## CoCdO2 (P-4m2)
GGA-PBEsol results
mean atomic volume: 13.4 Å3/atom

## Fe3InO6 (R3), under biaxial strain of -1% in the (0001) plane
SevenNet-l3i5 (machine-learned potential) results
mean atomic volume: 11.1 Å3/atom

## ScGeSe2I (I-4m2), under biaxial strain of -0.8% in the (001) plane
GGA-PBEsol results
mean atomic volume: 29.1 Å3/atom

## Ga2Co3Y (P6/mmm)
GGA-PBE results
mean atomic volume: 14.9 Å3/atom
measured: volume = 15.18 Å³/atom (diffraction)

## wurtzite cadmium(II) selenide (P6_3mc)
Stillinger-Weber (force field) results
mean atomic volume: 27.7 Å3/atom
measured: volume = 28.05 Å³/atom (diffraction)

## NiCoV2Si8 (R3m), under biaxial strain of -1% in the (0001) plane
GGA-PBE results
mean atomic volume: 13.9 Å3/atom

## CdHgSSe (P3m1)
GGA-PBE results
mean atomic volume: 28.4 Å3/atom

## SrCaC2O6 (Pmc21), +1.5% biaxial strain in the (001) plane
r²SCAN results
mean atomic volume: 12.5 Å3/atom
measured: unstrained SrCaC2O6 (Pmc21): volume = 12.24 Å³/atom (diffraction)

## ordered PbSi0.5Ge1.5 (Cm), +3.6% uniaxial strain parallel to [001]
GGA-PBEsol results
mean atomic volume: 28.1 Å3/atom

## ordered Ga0.4Al0.6Sb (C2)
GGA-PBEsol results
mean atomic volume: 28.9 Å3/atom

## ordered InSb0.25As0.75 (P-43m)
PET-MAD-S 1.6+D3(BJ) (machine-learned potential) results
mean atomic volume: 29.5 Å3/atom

## AlInCu2O4 (C2/m), under biaxial strain of +0.5% in the (010) plane
PET-OMat-S (machine-learned potential) results
mean atomic volume: 12.3 Å3/atom

## MgZnO2 (P3m1), -1.5% biaxial strain in the (0001) plane
rigid-ion Morse (force field) results
mean atomic volume: 11.7 Å3/atom

## Sn3TiS4Se4 (P3m1)
PBE+D3(BJ) results
mean atomic volume: 23.1 Å3/atom

## WTa (Cmme)
EAM (force field) results
mean atomic volume: 16.8 Å3/atom

## V2AgLaO6 (P4/mmm), 2 GPa
GGA-PBE results
mean atomic volume: 11.3 Å3/atom